Simulation summary

compound  space group  theory  remark  θ$_D$^el [K]  measured
B2 iron rhodium  Pm$\bar{3}$m, #221  optB88-vdW  -  383.6  -
Cd$_6$S$_5$Se  P3m1, #156  GGA-PBE  -  211.7  -
ZrTiCo$_2$As$_2$  P$\bar{4}$m2, #115  LDA  -  482.0  -
loellingite iron diarsenide  -  GGA-PBEsol  -  534.5  Debye temperature = 510 K (single crystal, calorimetric, specific heat)
PbHgTe$_2$  R$\bar{3}$m, #166  vdW-DF-cx  -  137.6  -
2H-indium(III) arsenide  -  revPBE  doubtful  227.8  InAs (F-43m): Debye temperature = 248 K
InAlSb$_2$  P3m1, #156  PBE+D3(BJ)  -  228.1  -
tungsten disulphide (WS$_2$)  Pa$\bar{3}$, #205  LDA  -  356.0  WS2 (2M (monoclinic, 1T' layers), C2/m): Debye temperature = 213.4 K (powder, calorimetric, heat capacity)